Calculated properties

Q: What does PBE+D3(BJ) give for monoclinic SnSSe in P2$_1$/m, monoclinic?
A: The a-axis lattice constant is 5.926 Å, the lattice parameter b is 3.758 Å, the unit cell dimension c is 6.493 Å, the ρ is 5.277 g/cm^3, the mean distance to the closest neighbouring atom is 2.632 Å and the ∠(a, c) of the conventional cell is 90.52 °.

Q: What does GGA-PBE give for a (010)-oriented orthorhombic TiTaWMo surface in Cmm2, orthorhombic (4.5 Å thick film)?
A: The density of states N(E) averaged over approximately E$_F$ ± 0.2 eV is 1.029 states/eV per atom.

Q: What does HSE06@PBE give for monoclinic HfSSe in C2/m, monoclinic?
A: The calculated E$_{gap}$ is 1.53 eV.

Q: What does PET-OMat-S (machine-learned potential) give for neutral V$_{\mathrm{Nb}}$ in orthorhombic Nb$_2$MoN$_3$ in Cmcm, orthorhombic (supercell size: 36 atoms, reference: pure elements)?
A: The E$_f$ is 0.76 eV.

In experiments on bulk Al2O3 (hR10, R-3c), the band gap is 8.7 eV (ceramic, >99% purity).
Q: What does PBEsol+D3(BJ) give for a (0001)-oriented alpha-Al$_2$O$_3$ surface in R$\bar{3}$c, rhombohedral (6.6 Å thick film)?
A: The calculated smallest direct gap is 4.874 eV.

Q: What does r2SCAN+D4 give for the (010) surface of CsNC in Amm2 (17.2 Å film)?
A: The E$_{vac}$ − E$_{VBM}$ is 6.01 eV.

Q: What does revPBE give for a 2D form of monoclinic W$_3$S$_5$Te in Cm, monoclinic (2-layer) (remark: doubtful)?
A: The E$_{vac}$ − E$_{VBM}$ is 4.12 eV.

As measured, FeCoNi (alloy, Fm-3m) has a shear modulus of 65 GPa (isotropic average from single-crystal sound velocities). As measured, FeCoNi (Fm-3m) has a Young's modulus of 162 GPa (polycrystal).
Q: What does PET-OMat-S (machine-learned potential) give for trigonal FeCoNi in P3m1, trigonal?
A: The arithmetic mean of the Voigt and Reuss shear moduli is 56.37 GPa, the isotropic Young's modulus in the Voigt–Reuss–Hill (VRH) scheme is 152.1 GPa, the C$_{11}$ is 289.3 GPa, the C$_{12}$ is 138.9 GPa, the C$_{13}$ is 84.43 GPa and the C$_{33}$ is 316.0 GPa.

Q: What does GGA-PBEsol give for a (010)-oriented orthorhombic W$_2$Co$_2$BP surface in Pmn2$_1$, orthorhombic (5.8 Å thick film)?
A: The WF is 5.01 eV.

Task: estimate the GGA-PBEsol result for a film, in (100) orientation, of NiSi (thickness ~8 Å, Ge replacing the outermost Si atoms).
Answer: density of states N(E) averaged over approximately E$_F$ ± 0.2 eV 0.558 states/eV per atom

Q: What does r²SCAN give for monoclinic Li$_4$SiGeO$_6$ in Cm, monoclinic?
A: The reciprocal of the direction-averaged inverse hole effective mass is 2.589 m_0.

Task: estimate the Stillinger-Weber (force field) result for trigonal Zn$_2$STe in P3m1, trigonal.
Answer: V/N 24.3 Å^3/atom

Task: estimate the LDA result for monoclinic W$_2$Se$_3$S in Cm, monoclinic.
Answer: calculated E$_{gap}$ 0.88 eV

Q: What does GGA-PBE give for a (100)-oriented tetragonal RbGaF$_4$ surface in I$\bar{4}$m2, tetragonal (11.1 Å thick film)?
A: The calculated E$_{gap}$ is 5.12 eV.

Task: estimate the LAK result for trigonal LaYScTl$_9$ in P3m1, trigonal.
Answer: density of states N(E) averaged over approximately E$_F$ ± 0.4 eV 0.493 states/eV per atom

When Mg2Sn (Fm-3m) is measured, the formation enthalpy is -74 kJ/mol (fluorite structure, relative to gray tin).
Task: estimate the PET-OMat-S (machine-learned potential) result for antifluorite Mg$_2$Sn in Fm$\bar{3}$m, cubic.
Answer: enthalpy of formation -0.18 eV per atom

Task: estimate the RPBE result for a (110)-oriented Heusler VCo$_2$Sn surface (6.4 Å thick film) (remark: doubtful: it includes the strain energy of another functional's geometry).
Answer: γ$_{surf}$ 1.43 J m⁻²

Task: estimate the MACE-MPA-0 (machine-learned potential) result for neutral Al$_{\mathrm{Co}}$ in tetragonal CoAgAl$_2$ in P4/mmm, tetragonal (biaxially strained by -2.4% in the (001) plane (ordered-cell indices), supercell of 32 atoms, chemical potentials of the pure elements).
Answer: E$_f$ 1.75 eV

Task: estimate the PET-OMAD-S (machine-learned potential) result for Zr$_{\mathrm{La}}$ in tetragonal La in I4/mmm, tetragonal (substituted fraction x = 1/36) (remark: doubtful: it relaxed to a cell whose proportions differ from the given one's by over 8%).
Answer: substitution energy E$_{sub}$ -0.98 eV

Experiment gives SnO2 (P42/mnm) an ionisation energy of 8.6 eV.
Task: estimate the HSE06@PBE result for a (0001)-oriented trigonal SnO$_2$ surface in P3$_2$21, trigonal (8.5 Å thick film).
Answer: E$_{vac}$ − E$_{VBM}$ 8.91 eV

Q: What does GGA-PBEsol give for triclinic HfTi$_2$VO$_8$ in P$\bar{1}$, triclinic (remark: doubtful)?
A: The density of states N(E) averaged over approximately E$_F$ ± 0.4 eV is 0.281 states/eV per atom and the spin polarisation near the Fermi level is 92.61 %.

In experiments on Sr4As2O (I4/mmm), a = 4.831 Å.
Task: estimate the GGA-PBE result for Sr4As2O in I4/mmm.
Answer: a-axis lattice constant 4.872 Å, unit cell dimension c 16.44 Å, ρ 4.393 g/cm^3, mean distance to the closest neighbouring atom 2.754 Å and minimum distance between any two atoms 2.436 Å

Experimentally, NiZn (P4/mmm) has a volume of 12.19 Å³/atom (diffraction).
Q: What does GGA-PBEsol give for beta1-NiZn in P4/mmm, tetragonal?
A: The V/N is 11.4 Å^3/atom.

Q: What does LDA give for P$_{\mathrm{O}}$ in trigonal TiO$_2$ in P3$_1$21, trigonal (substituted fraction x = 1/18)?
A: The net magnetic moment of the simulation cell (spin only) is 1 μB and the largest single-site spin moment (m$_{max}$) is 0.717 μB.

Q: What does r2SCAN+rVV10 give for a (010)-oriented orthorhombic NbWSi$_4$ surface in Cmmm, orthorhombic (16.1 Å thick film) (remark: doubtful: it includes the strain energy of another functional's geometry)?
A: The γ$_{surf}$ is 2.44 J m⁻².

Task: estimate the PET-OMat-S (machine-learned potential) result for a neutral H interstitial in YTaO4 in P21 (24-atom cell, from the pure elements).
Answer: E$_f$ 1.10 eV

Q: What does GGA-PBE give for neutral Hf$_{\mathrm{V}}$ in orthorhombic HfVO$_4$ in Pmn2$_1$, orthorhombic (24-atom simulation cell)?
A: The net magnetic moment of the simulation cell (spin only) is 2.998 μB and the largest single-site spin moment (m$_{max}$) is 1.015 μB.

Task: estimate the PBE+D3(BJ) result for monoclinic BiTaSe$_4$ in Cm, monoclinic.
Answer: V/N 25.1 Å^3/atom

Task: estimate the SevenNet-l3i5+D3(BJ) (machine-learned potential) result for monoclinic SnSiO$_4$ in C2, monoclinic.
Answer: enthalpy of formation -2.04 eV per atom

Task: estimate the LDA result for tetragonal TiSiO$_4$ in I4$_1$md, tetragonal.
Answer: electron effective mass 1.84 m_0

Q: What does RPBE give for neutral F$_{\mathrm{i}}$ in cubic Ge$_3$N$_4$ in I$\bar{4}$3d, cubic (28-atom simulation cell)?
A: The net magnetic moment of the simulation cell (spin only) is 0.999 μB and the largest single-site spin moment (m$_{max}$) is 0.050 μB.

Task: estimate the HSE06@PBE result for a (11$\bar{2}$0)-oriented trigonal Al$_2$PAs surface in P3m1, trigonal (3.9 Å thick film).
Answer: calculated E$_{gap}$ 2.85 eV